DFT results

With r2SCAN meta-GGA, we obtain for a neutral missing Cu atom in CuGeAsSe (space group #160) a change of the net moment by a vacancy of 0.00 μB. Calculations on Ni6CuZn3 (space group #11) with r2SCAN meta-GGA (remark: the magnetic order is undecided) yield a largest atomic moment of 0.60 μB, a magnetisation of 0.00 T, a size of the spin polarisation at Fermi level of 0.00 % and a lead of parallel spins over the best other order of -1 meV per magnetic atom. Calculations on AgInTeS (space group I212121) with the study of doping limits (r2SCAN+rVV10, against HSE06's band edges) yield a n-type doping limit below the conduction-band bottom of 0.12 eV, a p-type doping limit above the valence-band top of 0.22 eV and a higher doping limit of 0.22 eV. Calculations on Mg11Rh4In9 (space group #65) with r2SCAN meta-GGA yield a volume of 19.9 Å³/atom. With r2SCAN meta-GGA, we obtain for ScMoO4 (space group #12) a density of 4.94 g/cm³, an energy above competing phases of 50 meV/atom and a cohesive energy of 6.31 eV/atom. With r2SCAN meta-GGA, we obtain for the (101) surface of ScIrGe (space group Pnma) (remark: on (101), next to Ir and Sc) a barrier to splitting adsorbed H2 in r2SCAN of 0.09 eV and a transition-state energy for splitting H2 in r2SCAN of -0.14 eV. Calculations on Cu2GeTeSe2 (space group #44) with r2SCAN+rVV10 yield a density of 5.88 g/cm³, an energy above competing phases of 12 meV/atom and a cohesive energy of 3.59 eV/atom. With r2SCAN meta-GGA, we obtain for W3O8 (space group #65) (remark: the magnetic order is undecided) a net moment of 0.10 μB/atom. Calculations on KAlSb4 (space group #62) (temperature: 300, doping: 20) with r2SCAN meta-GGA yield a complexity factor with 10²⁰ electrons per cm³ at 300 K of 2.7, a ratio of the best axis's peak power factor with electrons at 300 K to the worst axis's at that doping of 20.6, a complexity factor with 10²⁰ holes per cm³ at 300 K of 1.1 and a ratio of the best axis's peak power factor with holes at 300 K to the worst axis's at that doping of 11.7. With r2SCAN+rVV10, we obtain for TiSn2O6 (space group #136) an energy of formation of -2.40 eV/atom. With an optimally tuned hybrid (PBE-based), we obtain for Ge4Se9 (space group #29) a tuned share of exact exchange at short range of 33.9 % and a spread of the Wannier function that it's tuned on of 2.17 Å². With r2SCAN meta-GGA, we obtain for PrRh2P2 (space group #129) (remark: 4f moments left out) a net moment of 0.00 μB/atom. Calculations on As2Te2S (space group R-3m) with r2SCAN+rVV10 yield a calculated band gap of a free layer of 1.10 eV. Calculations on the (20-1) surface of Hf2Sb2H (space group C2/m) with r2SCAN meta-GGA yield a work function of 4.17 eV. Calculations on the (110) face of rutile titanium dioxide (space group #136) with r2SCAN meta-GGA yield an adsorption energy of whole H2 in r2SCAN of -0.16 eV. Calculations on FeIn11Mo12O48 (space group #65) with r2SCAN+U yield an energy of formation of -1.95 eV/atom. Calculations on hafnium silicate (space group #141) with r2SCAN+rVV10 yield a mean electron mass of 2.31 m_e. With GGA-PBEsol, we obtain for YMoC2 (space group Pnma) a net moment of 0.00 μB/atom. Calculations on Li2Mn5F12 (space group #14) with r2SCAN+U yield a mean surface energy of the equilibrium shape of 0.56 J/m², a share of the equilibrium shape on its main form of face of 21 %, a flatness of the equilibrium shape of 1.13, an elongation of the equilibrium shape of 1.013, a sphericity of the equilibrium shape of 0.93 and a formation energy of a 5 nm particle of -2.927 eV per atom. Calculations on NaRh2O4 (space group Pnma) with r2SCAN meta-GGA yield an energy of formation of -1.21 eV/atom. Calculations on CuMg9O10 (space group #12) with r2SCAN+U+rVV10 yield a net moment of 0.00 μB/atom. With r2SCAN meta-GGA, we obtain for Y3ScO6 (space group #206) an electronic permittivity of 3.89, a lowest optical vibration at Γ of 125 cm⁻¹ and a highest vibration at Γ, with the longitudinal shift of 634 cm⁻¹. With the study of doping limits (r2SCAN, against HSE06's band edges), we obtain for Al6Ge5 (space group #167) a n-type doping limit below the conduction-band bottom of 0.10 eV, a p-type doping limit above the valence-band top of -0.27 eV and a higher doping limit of 0.10 eV. As measured, CuIn0.75Al0.25Se2 (alloy, I-42d) has a band gap of 1.2 eV (film, optical transmission). Calculations on ordered CuIn0.75Al0.25Se2 (space group #1) with r2SCAN meta-GGA yield a calculated band gap of 0.32 eV. Calculations on a dilute Ge impurity in Ti2GaC MAX phase with r2SCAN meta-GGA yield a heat of solution of Ge on C's site of 2.08 eV, a heat of solution of Ge on C's site at saturation of 3.29 eV and a change of volume by one atom of Ge on C's site of 14.2 Å³. With HSE06 hybrid DFT, we obtain for potassium calcium bromide (space group #62) a calculated least direct gap of 5.98 eV. With HSEsol, we obtain for ordered MgGa2Te2Se1.875S0.125 (space group #1) an energy of formation of -0.74 eV/atom. With RPBE, we obtain for the (100) face of NdCu4Al8 (space group #139) an adsorption energy of H by RPBE of -0.48 eV. With G0W0 from r2SCAN, we obtain for pyrochlore lutetium titanate a calculated band gap by G0W0 of 4.57 eV. Calculations on a neutral missing Cl atom in Cs4AuCl (space group #10) (in the chlorine-rich limit) with r2SCAN+rVV10 yield a defect formation energy of 4.51 eV. Calculations on the (10-17) surface of Mo2O3 (space group R-3c) with r2SCAN+U+rVV10 yield a surface energy of 2.13 J/m2. Calculations on the (010) face of wurtz-kesterite Ag2ZnSiS4 with RPBE yield an adsorption energy of H by RPBE of 1.26 eV.